compound; space group; case; method; remark; result; expt.
Cu4MnTe4; I-42m, #121; -; DFT (LDA); -; magnetization M 0.37 μB/atom; -
Y2NiPdAs2; Pmc21; -0.8% uniaxial strain along [010]; DFT-PBEsol; -; "electronic density of states near the Fermi level (within about 0.4 eV) 0.389 states/eV per atom; ΔE vs. the undeformed cell 0.520 meV atom⁻¹; axial stress under uniaxial loading (tensile positive) -0.946 GPa"; -
ordered Ba0.5Sr0.5AuSCl; P4mm, #99; -; DFT (r2SCAN); -; ΔEf -1.49 eV atom⁻¹; -
MgGeZnSe3; P3m1, #156; under 1.5 GPa pressure; r²SCANh; -; calculated Eg^dir 1.791 eV; -
BeAu2GeSe4; Ama2, #40; -; r²SCAN-L; -; calculated band gap 0.00 eV; -
Ru5RhCo10; C222; -; PET-OMat-S (machine-learned potential); without LO-TO splitting; top zone-centre optical mode 245 cm^-1; -
IrCu7; P4/mmm, #123; -; PET-OMat-S (machine-learned potential); -; "Voigt–Reuss–Hill shear modulus 51.80 GPa; VRH Young's modulus 140.3 GPa; c11 193.1 GPa; c12 143.7 GPa; c13 146.9 GPa; c33 188.4 GPa"; -
Hf3SSe5; P31m, #157; -; DFT (LDA); -; volume 22.8 Å³ per atom; -
Pd2Ni; I4/mmm; spins ferromagnetic; rVV10; -; volume 14.3 Å³ per atom; -
GaAl2S3; C2/m, #12; -; r²SCANh; -; calculated band gap 2.72 eV; -
MgSnSe2; P4/mmm; -; DFT (LDA); -; calculated band gap 0.00 eV; -
hafnia; Pbcn, #60; uniaxial strain ∥ [001]: +1.5%; hybrid DFT (HSE06); -; volume 12.2 Å³ per atom; unstrained HfO2 (P21/c): volume 11.53 Å³/atom (diffraction)
Mg5SnS4Te2; P3m1, #156; cell parameters taken from Mg5ZnS4Te2; hybrid DFT (HSE06); -; "mean distance to the closest neighbouring atom 2.490 Å; mean Sn-site bond distance (CN = 4) 2.733 Å"; -
HfSnPt2S8; C2/m; -; DFT (LDA); -; electronic density of states near the Fermi level (within about 0.4 eV) 0.209 states/eV per atom; -
IrNiCu2; C2/m, #12; +2% biaxial strain parallel to (100); DFT (r2SCAN); -; "unit cell dimension a 8.483 Å; lattice parameter b 2.617 Å; c 4.523 Å; ρ 12.74 g/cm³; mean distance to the closest neighbouring atom 2.549 Å; shortest bond length from Ni to its first coordination sphere 2.537 Å"; -
Ca2VO4; I4/mmm; -; DFT (r2SCAN); -; volume 11.9 Å³ per atom; -
ZnMnAsO; P4/nmm, #129; magnetic moments in a 90° spiral; DFT-PBEsol; -; "maximum local spin moment 3.731 μ_B; energy relative to the solution from a ferromagnetic initial guess 4.078 meV per Mn atom"; -
C2H8ClN5O; P-1, #2; uniaxial strain ∥ [001]: -3%; r²SCAN+D4; -; volume 9.4 Å³ per atom; unstrained C2H8ClN5O (P-1): volume 9.67 Å³/atom (120 K, diffraction)
LaCoSiP; P4/nmm, #129; cell parameters taken from LaIrSiP; PET-OMat-S (machine-learned potential); -; "c44 37.89 GPa; Poisson's ratio (Voigt–Reuss–Hill average) 0.248; speed of sound (longitudinal, polycrystalline) 4.815 km s⁻¹; transverse elastic wave velocity in the polycrystal 2.786 km s⁻¹; Debye temperature (elastic) 338.9 K"; -
HgInGa4Se8; P-42m, #111; -1% biaxial strain parallel to (001); DFT-PBEsol; -; volume 25.7 Å³ per atom; -
ordered Zr0.5Ti0.5Se1.5Te0.5; Cm, #8; under 3 GPa pressure; rev-vdW-DF2; -; volume 22.9 Å³ per atom; -
Ta2WN3; P3; -; PET-OMAD-S (machine-learned potential); -; volume 11.0 Å³ per atom; -
NbTi2Te6; C2/m; -; hybrid DFT (HSE06); -; electronic density of states near the Fermi level (within about 0.2 eV) 0.447 states/eV per atom; -
W2Si; P-31m, #162; -2% biaxial strain parallel to (0001); DFT-PBEsol; -; calculated band gap 0.00 eV; -
Na2PdNiH6; P-3m1; -; DFT (r2SCAN); -; "ρ 3.406 g/cm³; mean distance to the closest neighbouring atom 1.797 Å; unit cell dimension a 4.973 Å; c 4.942 Å; mean Na-site bond distance (CN = 18) 2.872 Å"; -
W3Ru2; R-3m, #166; -; DFT (r2SCAN); -; calculated band gap 0.00 eV; -
ordered Ga0.8Al0.2As; I-4, #82; -; DFT (LDA); without LO-TO splitting; top zone-centre optical mode 353 cm^-1; -
La2FeTiSe6; Fm-3m, #225; -; DFT-PBEsol; doubtful; magnetization M 0.21 μB/atom; -
In3AsSb2; P-3m1; +1.6% uniaxial strain along [0001]; DFT-PBEsol; -; calculated band gap 0.00 eV; -
NaLiZnTe2; P3m1, #156; +3% biaxial strain parallel to (0001); mTASK; -; calculated Eg^dir 2.123 eV; -
Ge2Si11C; Imm2, #44; +0.8% biaxial strain parallel to (100); DFT-PBEsol; -; "electronic density of states near the Fermi level (within about 0.4 eV) 0.079 states/eV per atom; ΔE vs. the undeformed cell 1.479 meV atom⁻¹; average in-plane stress (tensile positive) 1.580 GPa"; -
SOCl2; P21/c; -; DFT-PBEsol; -; calculated band gap 3.84 eV; -